Simulation summary

hexagonal LiCuF$_{2}$ in No. 194 by GGA-PBEsol → volume 9.2 Å³ per atom
InGaTe$_{2}$, two-dimensional crystal, double layer, 180° relative rotation, Te facing a hollow of the other layer by PBE+D3 (remark: doubtful) → electron affinity 4.23 eV
orthorhombic TaNb$_{3}$BiAsP$_{2}$ in No. 25, (1,1) superlattice by rVV10 → density of states within about 0.4 eV of the Fermi level 0.382 states/eV per atom
orthorhombic GeS$_{2}$ in No. 72 by r2SCAN+D3(BJ) → formation energy -0.44 eV per atom [measured: GeS2 (P21/c): formation enthalpy = -125 kJ/mol (at 298 K, by fluorine bomb calorimetry)]
fcc Pt by GGA-PBEsol → volume 15.0 Å³ per atom [measured: volume = 15.09 Å³/atom (diffraction)]
rhombohedral PdRh in No. 166, (2,2) superlattice by GGA-PBE → density of states within about 0.4 eV of the Fermi level 1.529 states/eV per atom
Al2SbAs in P-4m2, 1 + 1 superlattice by GGA-PBE → hole mass (harmonic mean over directions) 0.178 m_e, shear modulus (Hill average) 33.55 GPa, Young's modulus (Hill average) 84.21 GPa
GaSe, two-dimensional crystal, double layer, 180° relative rotation, Se facing a hollow of the other layer by rev-vdW-DF2 → electron affinity 4.32 eV
trigonal NaBiSe$_{2}$ in No. 156 by GW (G0W0 from LDA) → calculated band gap 1.63 eV
hexagonal LaScO$_{3}$ in No. 194 by HSE06 hybrid DFT → calculated band gap 4.91 eV [measured: LaScO3 (Pnma): band gap = 6.0 eV (onset of optical conductivity)]
BaSrF4 in P4/nmm, 2 + 2 superlattice by GGA-PBE → formation energy -3.87 eV per atom
trigonal RuPd in No. 164, (3,3) superlattice by PET-OMAD-S (machine-learned potential) → volume 13.9 Å³ per atom
InGaSe2, sheet, two layers, parallel, Se over a hollow by DFT-LDA (remark: doubtful) → electron affinity 4.84 eV
NbS2, sheet, two layers, turned 180°, S over a hollow by r2SCAN+rVV10 → density of states within about 0.2 eV of the Fermi level 0.860 states/eV per atom, binding energy of the two layers 0.363 J/m²
tetragonal Ca$_{4}$AsPO in No. 123, (2,2) superlattice by MACE-MPA-0 (machine-learned potential) → shear modulus (Hill average) 38.23 GPa, Young's modulus (Hill average) 93.90 GPa, Poisson's ratio (Hill average) 0.228, longitudinal speed of sound in a polycrystal 6.074 km/s, transverse speed of sound in a polycrystal 3.605 km/s, elastic Debye temperature 419.4 K
hexagonal V$_{4}$C$_{2}$AsP in No. 187, (1,1) superlattice by r2SCAN meta-GGA → volume 11.4 Å³ per atom
CdInAlS$_{4}$, two-dimensional crystal, parallel-stacked bilayer, S on top of S by HSE06@PBE (remark: doubtful) → ionization potential 5.73 eV
VS$_{2}$, two-dimensional crystal, parallel-stacked bilayer, S on top of S by DFT-LDA (remark: doubtful) → work function 6.28 eV
InGaPSb in P3m1 by LAK → density of states within about 0.4 eV of the Fermi level 0.123 states/eV per atom
hexagonal WMoSe$_{2}$S$_{2}$ in No. 187, (2,2) superlattice by SevenNet-0+D3(BJ) (machine-learned potential) → formation energy -0.84 eV per atom
trigonal Hf$_{2}$S$_{2}$TeSe in No. 156, (2,2) superlattice by PBE+D3(BJ) → density of states within about 0.4 eV of the Fermi level 0.168 states/eV per atom
orthorhombic Fe$_{2}$CoPt$_{3}$Ni$_{2}$ in No. 25 by GGA-PBE → volume 13.1 Å³ per atom
tetragonal Nb$_{6}$AlGa in No. 115, (2,2) superlattice by PET-MAD-S 1.6 (machine-learned potential) → shear modulus (Hill average) 52.40 GPa, Young's modulus (Hill average) 138.8 GPa, Poisson's ratio (Hill average) 0.325, longitudinal speed of sound in a polycrystal 5.090 km/s, transverse speed of sound in a polycrystal 2.595 km/s, elastic Debye temperature 333.8 K
rhombohedral Li$_{2}$TaSbS$_{6}$ in No. 146, (1,1) superlattice by GGA-PBEsol → density 4.436 g/cm³, mean distance to the nearest neighbour 2.417 Å, lattice constant a 6.280 Å, lattice constant c 16.73 Å, mean distance from Sb to its 6 nearest neighbours 2.555 Å, mean distance from Ta to its 6 nearest neighbours 2.429 Å